DFT results

compound; symmetry; case; functional; remark; result; expt.
InAlS3; P6_1; -; r2SCAN+rVV10 with independent particles and HSE06's gap, where absorption reaches 1 per μm; by direct transitions alone, 0.16 eV above the indirect gap; photon energy at which the absorption coefficient reaches 1 μm⁻¹ 3.64 eV; -
Sc6Ga2N; Fm-3m; -; r2SCAN; -; "optical transmission window width above the lowest-energy plasmon 0.00 eV; width of the spectral range with hyperbolic behavior 0.00 eV; C*_ab 11; L* value 74; a* 11; b* 0.0"; -
Ni4TiGeO8; F-43m; temperature: 300, mass of: Ti, mass: 72.6; Boltzmann equation in r2SCAN+U, with Ti's mass set to 72.6; without scattering by spins; "b-axis lattice thermal conductivity κ_l at T = 300 K from Boltzmann transport theory in r2SCAN+U, with one element assigned a different mass 26.45 W/m-K; lattice thermal conductivity along the c axis at 300 K (BTE, r2SCAN+U, one element's mass altered) 26.45 W/m-K"; -
TeSO5; P-1; -; AMSET (on r2SCAN's bands); -; "electron mobility (μ_e) in the PD 0.8 cm² V⁻¹ s⁻¹; hole mobility in the photodiode 0.9 cm² V⁻¹ s⁻¹"; -
Cu2ZnSnSeS3; Cm; -; HSE06; -; volume per atom 21.0 Å^3/atom; -
SiSeS; P2_1/c; -; B3LYP; -; "electronic dielectric constant 2.64; lowest Γ-point optical vibrational wavenumber 45 cm⁻¹; highest optical phonon frequency for q → 0 including the nonanalytic term 587 cm⁻¹"; -
CaTa4VO12; P1; -; r2SCAN+U; -; "volumetric mass density 7.31 g/cm³; formation energy with respect to competing phases 72 meV per atom"; -
Li2MgSi; P-43m; -; HSE06; -; magnetic moment per atom 0.00 Bohr magnetons per atom; -
PaCu2In; Fm-3m; -; PBEsol; -; "electrical resistivity due to phonon scattering at 300 K along the least resistive direction 14.41 μΩ·cm; electrical resistivity anisotropy ratio (max/min) 1.00; electron-phonon resistivity at 77 K in the Ziman approximation 2.93 μΩ·cm; phonon-limited temperature coefficient of resistivity α (300 K) 0.346 % per K; electron mean free time in the Drude model at 300 K 20.0 fs; DFT-PBEsol intraband plasma frequency 4.12 eV"; -
Cu4TiSe4; P-43m; -; HSE06; -; calculated energy gap 2.13 eV; smallest direct gap 1.35 eV (cubic, Cu-disordered, powder, UV-Vis spectrophotometry)
Sc7Ni2Te2; Imm2; -; r2SCAN; -; volume per atom 21.6 Å^3/atom; -
FeCrTeO6; P4_2nm; -; r2SCAN+U; without scattering by spins; "lattice thermal conductivity along the a axis at 300 K from the Boltzmann transport equation with r2SCAN+U 23.76 W/m-K; b-axis lattice thermal conductivity κ_l at T = 300 K from Boltzmann transport theory at the r²SCAN+U level 23.76 W/m-K; r²SCAN+U Boltzmann transport lattice thermal conductivity κ_lat along [001] at 300 K 26.92 W/m-K; r2SCAN+U Boltzmann-transport lattice thermal conductivity κ_l along the highest-κ direction at 300 K 26.92 W/m-K; average κ_L at 300 K without isotope scattering (r2SCAN+U, phonon BTE) 25.30 W/m-K"; -
Pr3Ni2B2N3; I4/mmm; -; r2SCAN; 4f levels left out; calculated energy gap 0.00 eV; -
Mg6GeO8; Fm-3m; -; HSE06; -; static k value 8.9; -
Sr2CaMoO6; P21/c; -; r2SCAN+rVV10; -; volume per atom 13.7 Å^3/atom; volume 13.79 Å³/atom (diffraction)
Bi4CdSe7; P21/m; -; HSE06; -; calculated minimum direct band gap 1.39 eV; -